Simulation summary

Compound; Symmetry; System; Theory; Remark; Result; experiment
PtFe; R-3m; -; DFT-PBEsol; not the ground state; "density of states within about 0.4 eV of the Fermi level 1.131 states/eV per atom; largest spin moment on one atom 2.465 μB"; PtFe (P4/mmm): ordered moment 2.8 μB (for Fe)
In2Al3P2As3; Cm; -; DFT-PBE; -; "shortest distance from Al to its first shell of neighbours 2.368 Å; longest distance from Al to its first shell of neighbours 2.493 Å"; -
hexagonal yttrium orthoaluminate; -; under uniaxial strain of -2.4% in the [1-100] direction, other dimensions fixed; DFT-PBE; -; theoretical band gap 3.89 eV; -
boron antimonide (BSb); -; atomically thin sheet; r2SCAN+rVV10; -; ionization potential 4.67 eV; -
Mo6CoIr; Pm-3; +1.5% equibiaxial strain in (111); DFT-PBE; -; net magnetic moment 0.25 μB per atom; -
Zr3Al; Pm-3n; -; PET-OMAD-S (machine-learned potential); -; volume 20.5 Å³ per atom; Zr3Al (Pm-3m): volume 21.18 Å³/atom (diffraction)
SbInSe2Te; -; atomically thin sheet, biaxial in-plane strain ε = +0.5%; HSE06@PBE; -; theoretical smallest direct gap 0.696 eV; -
HfZrSi2O8; I-4m2; -1.5% equibiaxial strain in (001); optB88-vdW; -; volume 10.7 Å³ per atom; -
copper(II) oxide (CuO); -; atomically thin sheet; DFT-PBEsol; -; "lattice constant a 3.813 Å; mean distance to the nearest neighbour 1.924 Å; height between the outermost atoms 0.514 Å"; -
InBNP; P3m1; external pressure of 12 GPa; DFT-PBE; -; lowest optical phonon at the zone centre (negative if imaginary) 122.3 cm⁻¹; -
Sc4C3N; Pm-3m; -; DFT-PBEsol; -; bulk modulus 175 GPa; -
Mo2Rh2Cu; I4mm; -; DFT-r2SCAN; -; volume 14.0 Å³ per atom; -
ordered Hf0.5Zr0.5S2; I-4m2; -; DFT-PBE; -; "shear modulus (Hill average) 30.31 GPa; Young's modulus (Hill average) 76.50 GPa; elastic constant C11 199.0 GPa; elastic constant C12 38.32 GPa; elastic constant C13 23.88 GPa"; -
V2WMoTe8; P3m1; +0.5% equibiaxial strain in (0001); DFT-PBE; -; net magnetic moment 0.15 μB per atom; -
Ni2OSBr2; Pmm2; external pressure of 3 GPa; rev-vdW-DF2; -; "longest distance from Br to its first shell of neighbours 2.398 Å; change in volume -7.008 %"; -
Mo3VSe8; Pmm2; shear strain of +3% between the [001] and [010] directions; optB88-vdW; -; "density of states within about 0.4 eV of the Fermi level 0.303 states/eV per atom; energy relative to the unstrained cell 0.612 meV/atom; shear stress 0.292 GPa"; -
Mo3Ru6Co; P3m1; -2.25% equibiaxial strain in (0001); DFT-r2SCAN; -; "density of states within about 0.2 eV of the Fermi level 0.886 states/eV per atom; spin polarisation near the Fermi level 2.41 %; largest spin moment on one atom 1.790 μB"; -
CdZn5S3Se3; P3m1; -; HSE06@PBE; -; theoretical band gap 2.11 eV; -
TiTaAl2; Pmmm; -; DFT-PBEsol; -; bulk modulus 143 GPa; -
cubic aluminium phosphide; -; -2.4% equibiaxial strain in (110); DFT-HSE06; -; theoretical band gap 1.98 eV; unstrained AlP (F-43m): band gap 2.45 eV (300 K)
ordered AlSe0.5S0.5; R3m; external pressure of 4.5 GPa; PBE+D3(BJ); -; change in volume -9.592 %; -
Ni7Ru; Im-3m; -; DFT-PBEsol; -; "density of states within about 0.2 eV of the Fermi level 1.735 states/eV per atom; spin polarisation near the Fermi level -25.46 %; largest spin moment on one atom 0.807 μB"; -
ordered Sn0.125Si0.375Ge0.5; Amm2; +1.2% axial strain in the [010] direction; DFT-PBEsol; -; volume 23.2 Å³ per atom; -
Zr3Co3Ge2Si; P-6; -; RPBE; doubtful; net magnetic moment 0.07 μB per atom; -